Simulation summary

Hf2GaGe (P21/m); r²SCAN; G 81 GPa; tensile modulus 204 GPa
BaAg₂GeS₄ (I4̄2m, #121); HSE; calculated band gap 1.6 eV; vs experiment: band gap 2.12 eV (tetragonal)
Rb₂SrZn₂O₄ (C2/m, #12); r²SCAN; E_f -1.8 eV atom⁻¹
Nb₃WMo₆ (P2₁/m, #11), (100) slab; r²SCAN; work function φ 3.6 eV
Co(C5H3ON4)(N3)·H2O (P21/c); r2SCAN+rVV10; bulk modulus K 25 GPa
Ta₂Co₃Si (P6₃/mmc, #194); the RPA on formation and cohesion (on r2SCAN's orbitals); atomisation energy per atom within the random phase approximation (RPA) 5.99 eV atom⁻¹
AgGeSiP₃ (Cc, #9); r²SCAN; magnetic moment 0.0 μB per atom
CaNiIr (Imma, #74); r²SCAN (remark: the magnetic order is undecided); maximum local magnetic moment 0.16 μB; magnetization 0.05 T; magnitude of the spin polarisation of the Fermi-level density of states 7 %; E(lowest non-FM order) − E(FM) 1 meV per magnetic atom
Hf₅Ge₃ (P6₃/mcm, #193), (0001) slab, different surface termination; GGA-PBEsol; E_surf 2.0 J/m^2
Ga₃VO₇ (R3m, #160), ion: Li, by: interstitial, directions: 1; HSE06 (on a learned potential's structures, which DFT didn't relax again where its forces were small, with any size correction from that potential's own relaxations, and in HSE06's lattice); HSE06 migration barrier of interstitial Li along the lowest-energy path 0.389 eV
In₂SnSe₄ (Cc, #9); r2SCAN+rVV10; E_f -0.6 eV atom⁻¹
AuI (P42/ncm); r2SCAN+rVV10; V/N 32 Å³ per atom; vs experiment: volume 32.48 Å³/atom (diffraction)
Ba2MnB6O12 (R-3), neutral O vacancy; r²SCAN; change in total cell magnetization due to one vacancy 0.00 μB
ZrMoAl₆ (P4/mmm, #123), (111) slab; r2SCAN+rVV10; E_surf 1.8 J/m^2
YTaPt6 (P4/mmm), interstitial H; r²SCAN (remark: in a cell of 16 atoms); interstitial hydrogen binding energy -0.99 eV; V(host + one H atom) − V(host) 4.4 Å3
Sn₃GeTe₄ (R3m, #160); HSE; calculated minimum direct band gap 0.33 eV; calculated band gap with SOC 0.18 eV
Ag₂BeSiSe₄ (I4̄, #82), (101) slab; r²SCAN; E_surf 0.4 J/m^2
GaGe₂Bi (I4̄2d, #122); r2SCAN+rVV10; elongation of the equilibrium morphology 1; flatness of the minimum-surface-energy crystal shape 1.003; area-weighted mean surface energy from the Wulff construction 0.71 J/m^2; nanoparticle formation energy (size 5 nm) 0.262 eV atom⁻¹; sphericity (Wulff construction) 0.94
AgZnGaS₃ (Cm, #8); HSE; calculated minimum direct band gap 1.98 eV
Ra₃In₂(PO₄)₄ (P2₁/c, #14); HSE; magnetic moment 0.0 μB per atom
BiGa24Al7N32 (P1), no spin; r2SCANh; density 5.78 g cm⁻³
Ta₄Nb₃Pt (P4/mmm, #123); r²SCAN; V/N 18 Å³ per atom
PbS₃ (P2₁/m, #11); r2SCAN+rVV10; bulk modulus K 20 GPa
Ag₂HgSiSe₂S₂ (C2, #5); r²SCAN; magnetic moment 0.0 μB per atom